Computed values

r2SCAN predicts that CrVO4 (Cmmm) has a cell volume per atom of 9.6 Å^3/atom. Experiment gives CrVO4 (Cmcm) a volume of 11.38 Å³/atom (diffraction).

r²SCAN+U predicts that BeAl$_{2}$VO$_{6}$ (#33) has a cell volume per atom of 8.7 Å^3/atom.

r²SCAN+rVV10 predicts that magnesite (MgCO3) (R-3c) has a cell volume per atom of 9.2 Å^3/atom. In the lab, it shows a volume of 9.31 Å³/atom (diffraction).

r2SCAN predicts that Ra$_{3}$Ac$_{2}$O$_{6}$ (#164) has a cell volume per atom of 21.2 Å^3/atom.